Formula, Symmetry, System, Method, Remark, Result, lab value
CuAlCl4, P-42c, +0.5% uniaxial strain along [001], DFT-PBEsol, -, calculated bandgap 2.60 eV, "unstrained CuAlCl4 (P-42c): optical gap 4.39 eV (powder, diffuse reflectance)"
tetragonal BiMnCs, P4/nmm, on the lattice of RbMnBi, DFT-PBE, -, calculated minimum direct band gap 0.706 eV, -
monoclinic MoPtSe4, P2/m, at 1 GPa, GFN1-xTB (tight binding), -, density of states within about 0.2 eV of the Fermi energy 0.741 states/eV per atom, -
trigonal CrNbHfN3, P3m1, -, DFT-r2SCAN, doubtful: it includes the strain energy of another functional's geometry, ΔHf -1.30 eV/atom, -
trigonal Ga2InN3, P3m1, -, DFT-r2SCAN, -, average volume per atom 12.8 Å³ per atom, -
tetragonal BeLiAs, P4/nmm, -, PBE+D3(BJ), -, Voigt–Reuss–Hill shear modulus 41.14 GPa; Hill-averaged Young's modulus 101.1 GPa; single-crystal elastic constant C11 173.4 GPa; single-crystal elastic constant C12 5.73 GPa; single-crystal elastic constant C13 24.52 GPa, -
rhombohedral caesium hexafluorobismuthate (CsBiF6), R-3, +0.5% biaxial strain in the (0001) plane, PET-OMat-S (machine-learned potential), -, E_strain 0.118 meV per atom; mean in-plane stress σ∥ (positive = tensile) 0.074 GPa, -
hexagonal cobalt monoaluminide (CoAl), P63/mmc, spins alternating (0001) planes, DFT-PBE, -, density of states within about 0.4 eV of the Fermi energy 0.824 states/eV per atom; highest spin moment of any atom 0.670 μB, -
GaAlSb2, R3m, -, HSE06@PBE, -, calculated bandgap 0.89 eV, -
rhombohedral NbLuC2, R-3m, -, PET-OMat-S (machine-learned potential), without LO-TO splitting, highest optical phonon frequency at Γ 657 cm-1, -
boron nitride (BN), -, "atomically thin sheet, +2% biaxial strain in its plane", DFT-PBE, -, E_strain 22.86 meV per atom; avg. in-plane σ2D (tension > 0) 6.444 N/m, -
rhombohedral Cu3Ru2, R-3m, -1% biaxial strain in the (0001) plane, DFT-PBEsol, -, density of states within about 0.2 eV of the Fermi energy 0.765 states/eV per atom; E_strain 3.826 meV per atom; mean in-plane stress σ∥ (positive = tensile) -4.921 GPa, -
wurtzite SiGe, P63mc, "+2.4% biaxial strain in the (10-10) plane, other dimensions held", GFN1-xTB (tight binding), -, softest optical mode frequency at q = 0 (negative if unstable) 67.90 cm-1, -
rhombohedral BiSbSe2Te, R3m, "+2.4% biaxial strain in the (0001) plane, other dimensions held", DFT (LDA), -, E_strain 11.50 meV per atom; mean in-plane stress σ∥ (positive = tensile) 2.587 GPa, -
rutile TiO2, P42/mnm, -3% biaxial strain in the (100) plane, optB86b-vdW, -, E_strain 17.97 meV per atom; mean in-plane stress σ∥ (positive = tensile) -9.001 GPa, -
orthorhombic Zr2HfGeO8, Amm2, at 1.5 GPa, DFT-r2SCAN, -, average volume per atom 10.9 Å³ per atom, -
monoclinic SnPb4Te5, C2/m, +1% biaxial strain in the (100) plane, GFN1-xTB (tight binding), -, average volume per atom 29.2 Å³ per atom, -
ThGa12, Fm-3m, -, DFT-PBEsol, -, density of states within about 0.4 eV of the Fermi energy 0.386 states/eV per atom; Voigt–Reuss–Hill shear modulus 22.13 GPa; Hill-averaged Young's modulus 59.44 GPa; single-crystal elastic constant C11 74.34 GPa; single-crystal elastic constant C12 57.64 GPa; single-crystal elastic constant C44 41.47 GPa, -
hexagonal FeCuP, P-62m, at 2 GPa, DFT-PBE, -, average volume per atom 11.8 Å³ per atom, -
orthorhombic ordered Sr1.5Ca1.5AuHg, Amm2, "+2% biaxial strain in the (001) plane, other dimensions held", DFT-PBEsol, -, E_strain 5.839 meV per atom; mean in-plane stress σ∥ (positive = tensile) 1.534 GPa, -
SnCl4, P2/c, +0.8% biaxial strain in the (001) plane, r²SCAN+D3(BJ), -, first-shell Cl bond distance (max.) 2.598 Å; strain perpendicular to the (001) plane -0.355 %, -
rhombohedral ZrBaS2, R-3m, +2.25% uniaxial strain along [1-100], DFT-PBE, -, lattice parameter along the a axis 4.000 Å; c 20.77 Å; D_calc 5.137 g cm⁻³; average nearest-neighbor distance 2.776 Å; shortest S–X distance (X in the first shell) 2.669 Å; first-shell S bond distance (max.) 2.688 Å, -
orthorhombic AlInScN3, Imm2, -1% uniaxial strain along [001], DFT-PBEsol, -, "E_strain 1.338 meV per atom; uniaxial stress (+ tensile, − compressive) -3.701 GPa", -
rhombohedral MoTi, R-3m, -, rSCAN, -, density of states within about 0.2 eV of the Fermi energy 1.149 states/eV per atom; average vF 4.217 10⁵ m/s, -
BaSrRu2O6, Imm2, -, WC, doubtful: it includes the strain energy of another functional's geometry, ΔHf -2.06 eV/atom, -
tetragonal CuNi2, I4/mmm, +2% biaxial strain in the (001) plane, MEAM (force field), -, average volume per atom 11.4 Å³ per atom, -
MoW2S6, -, "atomically thin sheet, +4.8% uniaxial strain along a shortest lattice vector, other dimensions held", DFT-PBEsol, -, average nearest-neighbor distance 2.392 Å; thickness t measured between outermost atomic centres 3.079 Å; shortest W–X distance (X in the first shell) 2.384 Å; first-shell W bond distance (max.) 2.426 Å, -
rock-salt zirconium(III) nitride, -, -, DFT-PBE, -, average volume per atom 12.1 Å³ per atom, volume 11.99 Å³/atom (diffraction)
orthorhombic Ni3FeMn2, Pmmm, -, DFT-PBEsol, -, first-shell Fe bond distance (max.) 2.482 Å, -
cubic MnRuLa2O6, Fm-3m, -, DFT (LDA), -, single-crystal elastic constant C44 20.80 GPa; highest spin moment of any atom 2.208 μB, -
TaMoS2Se2, P3m1, "-4.5% biaxial strain in the (0001) plane, other dimensions held", PW91, -, density of states within about 0.2 eV of the Fermi energy 0.491 states/eV per atom, -
cubic elemental sodium (Na), Im-3m, -, DFT (LDA), -, density of states within about 0.2 eV of the Fermi energy 0.427 states/eV per atom; average vF 11.21 10⁵ m/s; Drude plasma energy ħω_p averaged over directions 6.298 eV; directionally averaged resistivity–mean free path product 13.16 10⁻¹⁶ Ω m², plasma energy 5.7 eV (Drude fit to optical data)